{"formula": "TiHf4C5", "sg": "R-3m", "xc": "SevenNet-l3i5 (machine-learned potential)", "remark": "without LO-TO splitting", "top optical phonon [cm-1]": 699}
{"formula": "HfZrO4", "sg": "Cmmm", "xc": "PW91", "remark": "without LO-TO splitting", "top optical phonon [cm-1]": 765}
{"formula": "Sn3Si2GeO12", "sg": "P2", "case": "at 5 GPa", "xc": "DFT (PBE)", "remark": "without LO-TO splitting", "top optical phonon [cm-1]": 995}
{"formula": "wurtzite indium monoantimonide", "case": "(10-10) plane strained biaxially by +2%", "xc": "DFT (PBE)", "remark": "without LO-TO splitting", "top optical phonon [cm-1]": 162, "measured": "unstrained InSb (zinc blende, F-43m): highest zone-centre phonon = 180 cm⁻¹ (Raman spectroscopy)"}
{"formula": "Sr2BiTaO6", "sg": "P21/c", "xc": "MACE-MPA-0+D3(BJ) (machine-learned potential)", "remark": "without LO-TO splitting", "top optical phonon [cm-1]": 726}
{"formula": "Be3HgS2Te2", "sg": "P3m1", "xc": "PET-OMat-S (machine-learned potential)", "remark": "doubtful: it relaxed to a cell whose proportions differ from the given one's by over 8%; without LO-TO splitting", "top optical phonon [cm-1]": 692}
{"formula": "NbTi2ZrSi8", "sg": "Pm", "xc": "PET-OMAD-S (machine-learned potential)", "remark": "without LO-TO splitting", "top optical phonon [cm-1]": 451}
{"formula": "Sn2Ge5C", "sg": "P3m1", "xc": "MACE-MPA-0 (machine-learned potential)", "remark": "without LO-TO splitting", "top optical phonon [cm-1]": 386}
{"formula": "Al2CuNi", "sg": "P-6m2", "xc": "PET-OMat-S (machine-learned potential)", "remark": "without LO-TO splitting", "top optical phonon [cm-1]": 341}
{"formula": "NiSbS2Te2", "sg": "P-6m2", "xc": "PET-OMat-S (machine-learned potential)", "remark": "without LO-TO splitting", "top optical phonon [cm-1]": 456}
{"formula": "SnPtS3Se", "sg": "P3m1", "case": "-0.8% biaxial strain in the (0001) plane", "xc": "PBE+D3(BJ)", "remark": "without LO-TO splitting", "top optical phonon [cm-1]": 334}
{"formula": "half-Heusler LuNiBi", "sg": "F-43m", "case": "-0.5% biaxial strain in the (001) plane", "xc": "DFT (PBEsol)", "remark": "without LO-TO splitting", "top optical phonon [cm-1]": 186}
{"formula": "rocksalt yttrium monosulphide", "xc": "DFT-LDA", "remark": "without LO-TO splitting", "top optical phonon [cm-1]": 310}
{"formula": "wurtzite boron monoarsenide", "xc": "GFN1-xTB (tight binding)", "remark": "without LO-TO splitting", "top optical phonon [cm-1]": 709, "measured": "BAs (zinc blende, F-43m): highest zone-centre phonon = 698 cm⁻¹ (single crystal, 294 K, Raman spectroscopy)"}
{"formula": "In2AsP", "sg": "P-4m2", "case": "(001) plane strained biaxially by +2.4%", "xc": "DFT (r2SCAN)", "remark": "without LO-TO splitting", "top optical phonon [cm-1]": 290}
{"formula": "ScAl3O6", "sg": "R3", "xc": "MACE-MPA-0 (machine-learned potential)", "remark": "without LO-TO splitting", "top optical phonon [cm-1]": 704}
{"formula": "GeSiC2", "sg": "P-6m2", "case": "+1% uniaxial strain along [0001]", "xc": "r2SCAN+D3(BJ)", "remark": "without LO-TO splitting", "top optical phonon [cm-1]": 940}
{"formula": "HfZrTi2Si4", "sg": "Pm", "xc": "PET-OMat-S (machine-learned potential)", "remark": "without LO-TO splitting", "top optical phonon [cm-1]": 414}
{"formula": "CaPd2P2", "sg": "I4/mmm", "xc": "DFT (PBE)", "remark": "without LO-TO splitting", "top optical phonon [cm-1]": 430}
{"formula": "ZnPbMgS3", "sg": "P3m1", "xc": "PET-MAD-S 1.6 (machine-learned potential)", "remark": "without LO-TO splitting", "top optical phonon [cm-1]": 314}
{"formula": "YGaN2", "sg": "P-4m2", "xc": "DFT (PBE)", "remark": "without LO-TO splitting", "top optical phonon [cm-1]": 583}
{"formula": "Ge4N4OS", "sg": "Cm", "xc": "MACE-MPA-0 (machine-learned potential)", "remark": "without LO-TO splitting", "top optical phonon [cm-1]": 758}
{"formula": "InBiSe3", "case": "nanosheet, in-plane εxx = εyy = +1.5%", "xc": "DFT (PBEsol)", "remark": "without LO-TO splitting", "top optical phonon [cm-1]": 190}
{"formula": "magnesium monoxide (MgO)", "xc": "DFT (PBEsol)", "remark": "without LO-TO splitting", "top optical phonon [cm-1]": 393, "measured": "highest zone-centre phonon = 396 cm⁻¹ (rocksalt, single crystal, 300 K, infrared spectroscopic ellipsometry)"}